Calculated properties

compound  space group  system  functional  result  experimental value
Cs2SnI6  Fm-3m  -  optB86b-vdW  computed band gap Eg 0.0 eV  -
AlGeTe  R-3m, no. 166  -  r2SCAN+D4  net magnetization 0.0 Bohr magnetons per atom  -
Th2SbN2  I4/mmm, no. 139  -  r2SCAN+rVV10, for the best-conducting or the mean polarisation  lowest plasmon energy for the most conductive or the average polarisation 8.23 eV  -
beta-SnF2  -  -  DFT-HSE06  computed Eg^dir 4.92 eV  -
BaCaTe2  R-3m, no. 166  -  r2SCAN+rVV10  hole effective mass in the heaviest direction 0.69 m_0; energy separation between the highest and second-highest valence bands at the VBM k-point 0.08 eV; minimum energy separation to the next conduction band for states near the CBM 2.29 eV; smallest separation ΔE_min to the next band for near-edge hole states 0.02 eV  -
Na3Nb2O2(PO4)3  Cc, no. 9  -  DFT-r2SCAN  V/N 13 Å^3/atom  -
CsNaZrI6  P312  -  r2SCAN+rVV10  net magnetization 0.0 Bohr magnetons per atom  -
MgZnO2  I41/amd, no. 141  temperature: 300, bands: hse06, carriers: holes, doping: 19  phonons at Γ and the response to a field (r2SCAN)  AMSET input static dielectric constant ε0 15.4; effective polar optical phonon energy 72 meV  -
AgBrF  P4/mmm  -  optB86b-vdW  density 5.48 g/cc; ΔE vs. competing phases 32 meV/atom; density of states at the Fermi level 0.42 per eV per atom  -
LiBr(ClO2)  C2/m, no. 12  -  r2SCAN+D4  density 2.61 g/cc  -
LiCuSb2S4  P21/m, no. 11  -  DFT-r2SCAN  electronic contribution to the dielectric constant 9.60  -
Li7Sn3  P21/m, no. 11  -  DFT-r2SCAN  V/N 18 Å^3/atom  volume 18.36 Å³/atom (diffraction)